Computed values

Q: What does PBEsol give for ScBi2AlO6 [R3, #146]?
A: The bulk modulus is 152 GPa.

Task: estimate the GLLB-SC result for K2AuAs [Cmcm, #63] (remark: doubtful).
Answer: hole mass (harmonic mean over directions) 2.089 m_e

Task: estimate the r2SCAN result for KBi2 [Fd-3m, #227] (+2.4% biaxial strain in the (001) plane) (remark: doubtful: the k-mesh, or the interpolation on it, may be too coarse).
Answer: volume 36.5 Å³/atom

Task: estimate the PBE+U result for half-Heusler LuNiSb [F-43m, #216].
Answer: volume 20.2 Å³/atom
In experiments on LuNiSb (F-43m), the volume is 20.04 Å³/atom (diffraction).